At the PBEsol level, orthorhombic indium monosulfide [Pnnm] shows a volume of 23.1 Å³/atom. As measured, InS (Pnnm) has a volume of 23.29 Å³/atom (diffraction). At the HSE06 level, a substitutional indium impurity at the lead site in F7 Pb1 Sb1 [P-1] (1 in 4) (remark: doubtful: it includes the strain energy of another functional's geometry) shows a substitution energy of 1.60 eV. According to r2SCAN+rVV10, the neutral rhenium self-interstitial in Mo3 Re1 S4 Se4 [Imm2] (24-atom cell) (remark: doubtful: the cells may differ in a second way, such as a distortion that only some of them made, so their differences needn't come from the stated change) has a density of states within about 0.4 eV of the Fermi level of 0.174 states/eV per atom. According to PBEsol, the (11-20) surface of ScAgTe2 [R3m] (6.3 Å film) has a surface energy of 0.45 J/m2.